Calculated properties

[optB88-vdW] cubic indium mononitride (InN) [F-43m]: mean atomic volume = 16 Å³/atom; vs experiment: InN (P63mc): volume 15.39 Å³/atom (diffraction)
[DFT (PBE)] alpha-diplatinum silicide, (100) slab, 7.9 Å thick (remark: doubtful: it includes the strain energy of another functional's geometry): E_surf = 1.5 J/m^2
[HSE06 hybrid DFT] monoclinic ordered AlP0.5As0.25Sb0.25 [Cm], (010) slab, 4.1 Å thick: EA = 3.5 eV
[DFT (PBE)] rock-salt tantalum(IV) carbide [Fm-3m], (001) slab, 8.9 Å thick: density of states within about 0.2 eV of the Fermi energy = 0.299 states/eV per atom
[PBEsol+SOC] rhombohedral elemental bismuth, (0001) slab, 15.5 Å thick: density of states within about 0.2 eV of the Fermi energy = 0.223 states/eV per atom
[DFT (PBEsol)] monoclinic Li3Ga2AlO6 [C2/m], (010) slab, 8.6 Å thick: EA = 3.1 eV
[TPSS] monoclinic Sn3SeTe2 [C2/m], (010) slab, 6.6 Å thick: WF = 4.1 eV
[DFT (PBE)] orthorhombic MgAl3 [Cmmm], neutral vacant Mg site (Va_Mg), 32 atoms/cell: density of states within about 0.4 eV of the Fermi energy = 0.375 states/eV per atom
[DFT (PBEsol)] monoclinic Li3Al2GaO6 [C2/m]: average electron effective mass = 0.31 m_e
[LAK] monoclinic ordered Ge0.5Si0.5O2 [P21/c], (001) slab, 7.0 Å thick (remark: doubtful: it includes the strain energy of another functional's geometry): E_surf = 1.8 J/m^2
[DFT (PBE)] Ba4Sn2TiRuO12 [I4/mmm]: heat of formation = -2.3 eV per atom
[DFT (PBEsol)] monoclinic ordered AlP0.75As0.25 [Pm]: a-axis length = 9.570 Å, lattice parameter b = 3.909 Å, cell parameter along the c axis = 9.573 Å
[DFT (PBEsol)] cuprite-type disilver oxide, (111) slab, 10.9 Å thick: E_surf = 0.6 J/m^2
[DFT-LDA] monoclinic TaGeSi [Cm]: density of states within about 0.4 eV of the Fermi energy = 0.294 states/eV per atom
[mBJ] cubic magnesium monoxide (MgO) [Fm-3m], Bi on the Mg site (Bi_Mg), 1 in every 16 substituted: highest spin magnetic moment among all atomic sites = 0.308 μ_B
[AM05] rhombohedral ordered TiAl0.5Ga0.5O3 [R3] (remark: doubtful: it includes the strain energy of another functional's geometry): energy of mixing ΔE_mix (reference states: TiAlO3 and TiGaO3, both in space group R3c) = 3.029 meV/atom
[r2SCAN meta-GGA] monoclinic Sn2Si4C5Ge [Cm]: average distance between Sn and its 4 nearest neighbours = 2.230 Å
[PET-OMAD-S (machine-learned potential)] rhombohedral Ag5CuSn6 [R-3]: heat of formation = 0.0 eV per atom
[DFT (PBEsol)] monoclinic FeNi2 [P2/m], (001) slab, 12.1 Å thick: mean distance to the closest neighbouring atom = 2.437 Å, extent of the slab's atomic coordinates along the surface normal = 10.09 Å, shortest interatomic contact = 2.414 Å
[HSE06@PBE] monoclinic CaMgC4 [Cm], (010) slab, 7.4 Å thick: theoretical lowest direct bandgap = 4.201 eV
[DFT (PBEsol)] orthorhombic ordered Sn0.5Ge0.25Si0.25 [Pmm2]: density of states within about 0.4 eV of the Fermi energy = 0.112 states/eV per atom, Hill shear modulus = 31.84 GPa, isotropic Young's modulus in the Voigt–Reuss–Hill (VRH) scheme = 80.30 GPa
[r2SCAN meta-GGA] In5P3As2 [I-4m2], (100) surface, 8.4 Å film: theoretical band gap = 1.4 eV; vs experiment: In5P3As2 (alloy, F-43m): band gap 0.93 eV (film, 4 K, photoluminescence)
[DFT (PBE)] orthorhombic Na2AuAs [Cmcm], neutral vacant Na site (Va_Na), 32 atoms/cell (remark: doubtful: the moment doesn't fit the electron count, so bands are partly filled on this k-mesh): cell spin magnetic moment = 0.806 μ_B, highest spin magnetic moment among all atomic sites = 0.049 μ_B
[DFT (PBEsol)] PdSn4 [Ccce], (001) surface, 9.6 Å film: mean distance to the closest neighbouring atom = 2.691 Å, extent of the slab's atomic coordinates along the surface normal = 8.555 Å, shortest interatomic contact = 2.658 Å